CsCl (space group P63/mmc) | DFT (PBEsol) | energy relative to the rocksalt structure: 44.15 meV/atom
In₄PAs₂Sb (space group R3m, No. 160), -2.25% biaxial strain in the (0001) plane | DFT (PBE) | energy relative to the unstrained cell: 9.991 meV/atom | mean in-plane stress, positive in tension: -2.405 GPa
CdCu3O4 (space group Pm), at 5 GPa | DFT (PBEsol) | longest distance from O to its first shell of neighbours: 2.160 Å | change in volume: -3.659 %
NaMoO₃ (space group R3̄c, No. 167) | DFT (LDA) | density of states within about 0.2 eV of the Fermi level: 0.215 states/eV per atom
MgAl2SnO6 (space group R32), at 4 GPa | rigid-ion Morse (force field) | volume: 9.4 Å³/atom
NaSn₃ (space group Pm3̄m, No. 221), on the lattice of NaPb3 | DFT (PBEsol) | bulk modulus: 26 GPa
GaBBi2 (space group P3m1), +1.6% biaxial strain in the (0001) plane | DFT (PBE) | volume: 27.6 Å³/atom
Heusler MnRh2Ge (space group Fm-3m) | PW91 | calculated band gap: 0.00 eV
ScInN₂ (space group R3̄m, No. 166), +3% biaxial strain in the (11-20) plane | DFT (PBEsol) | lowest optical phonon at the zone centre (negative if imaginary): 98.50 cm⁻¹
beta-magnesium silicide | r2SCAN+D3(BJ) | calculated smallest direct gap: 2.495 eV; vs measured: smallest direct gap = 2.17 eV (roughly, at 77 K, by reflectivity)
VReSTe₃ (space group P3m1, No. 156), at 2 GPa | rev-vdW-DF2 | density of states within about 0.2 eV of the Fermi level: 0.933 states/eV per atom
rhombohedral BaTiO3 (space group R3m), +1.5% biaxial strain in the (0001) plane | WC | energy relative to the unstrained cell: 5.237 meV/atom | mean in-plane stress, positive in tension: 4.599 GPa